DFT results

Q: What does MACE-MPA-0+D3(BJ) (machine-learned potential) give for trigonal BaHfN2O8 (P-3m1, No. 164)?
A: The V/N is 14 Å³ per atom.

Q: What does MACE-MPA-0 (machine-learned potential) give for rock salt BaS (Fm-3m, No. 225) (under biaxial strain of +1.6% in the (111) plane)?
A: The V/N is 34 Å³ per atom.
As measured, unstrained BaS (Fm-3m) has a volume of 32.58 Å³/atom (diffraction).